manganese(II) orthovanadate (space group No. 2) | DFT-HSE06 | net magnetization: 1.2 μ_B/atom
Mg2ScPd3 (space group P4/mmm), -1.5% uniaxial strain along [110] | DFT (LDA) | DOS within ~0.2 eV of E_F: 0.455 states/eV per atom
B2NP (space group No. 115), +2% [001] uniaxial strain | DFT-r2SCAN | average volume per atom: 9 A^3/atom
Sr2Zn2GeSn (space group No. 187) | optB88-vdW | DOS within ~0.2 eV of E_F: 0.220 states/eV per atom
NaCaYF6 (space group No. 143) | DFT-HSE06 | calculated bandgap energy: 9.8 eV
Sn3PtS6Se2 (space group No. 156), +1.2% [11-20] uniaxial strain | r²SCAN+D3(BJ) | a-axis lattice constant: 3.672 angstrom | length of lattice vector c: 23.41 angstrom | mass per unit volume: 5.435 g/cm3 | average nearest-neighbour interatomic distance: 2.543 angstrom | shortest bond length from Sn to its first coordination sphere: 2.561 angstrom | longest Sn bond length in the first coordination shell: 2.672 angstrom
LiIn2PS2 (space group No. 119) | PET-OMat-S (machine-learned potential) | Hill-averaged shear modulus G_H: 21.59 GPa | Hill Young's modulus E_H: 55.27 GPa | c11: 86.83 GPa | c12: 18.30 GPa | c13: 30.86 GPa | c33: 50.09 GPa
Sc3HfSb2C2 (space group P3m1) | DFT-PBEsol | c33: 204.1 GPa | c44: 65.56 GPa | Hill-averaged Poisson ratio: 0.263 | polycrystalline longitudinal elastic wave velocity v_l: 5.385 km/s | shear sound speed (polycrystalline): 3.056 km/s | θ_D^el: 391.1 K
delafossite AgAlO2 (space group R-3m) | DFT (LDA) | average volume per atom: 11 A^3/atom [experiment: AgAlO2 (P63/mmc): volume = 11.09 Å³/atom (diffraction)]
HfTiTe4 (space group P2/m), at 1.5 GPa | r²SCAN+D3(BJ) | average volume per atom: 28 A^3/atom
Au2AgZn (space group Pm) | LDA (VWN) | DOS within ~0.2 eV of E_F: 0.289 states/eV per atom
SiSn (space group No. 166), -1% [0001] uniaxial strain | LAK | average volume per atom: 28 A^3/atom
SnFBr (space group No. 12), at p = 8 GPa | DFT-HSE06 | calculated bandgap energy: 2.6 eV
La2FeAlO6 (space group No. 87), (001)-plane biaxial strain: -1.5% | DFT-HSE06 (remark: not the ground state; doubtful: two programs disagree under PBEsol) | net magnetization: 0.5 μ_B/atom
SnGeHfO6 (space group No. 149) | SOGGA11 | bulk modulus: 181 GPa
Cd2SeTe (space group R-3m) | DFT-r2SCAN | average volume per atom: 25 A^3/atom
α-Si3N4 (space group P31c), +4.5% biaxial strain in the (11-20) plane | DFT-HSE06 | calculated lowest direct band-gap energy E_dir: 5.900 eV [experiment: unstrained Si3N4 (P31c): optical gap = 5.6 eV (powder, diffuse reflectance edge)]
Li5Pd (space group No. 189) | DFT-r2SCAN | E_form: -0.2 eV/atom
Sc2InN3 (space group No. 15) | DFT-PBEsol | calculated bandgap energy: 1.3 eV
Ni9GaGe2 (space group P-3m1) | DFT-PBEsol | E_form: -0.3 eV/atom
Mg3PdGa2Al3 (space group P-62m) | r²SCAN+SOC | average volume per atom: 18 A^3/atom
half-Heusler HfPtGe | DFT-HSE06 | calculated bandgap energy: 1.5 eV
NaLuBi2O6 (space group R3) | r²SCAN+D3(BJ)-ATM | average volume per atom: 15 A^3/atom
half-Heusler TiNiGe (space group F-43m) | DFT-PBEsol | c44: 99.92 GPa | Hill-averaged Poisson ratio: 0.262 | polycrystalline longitudinal elastic wave velocity v_l: 6.421 km/s | shear sound speed (polycrystalline): 3.644 km/s | θ_D^el: 493.9 K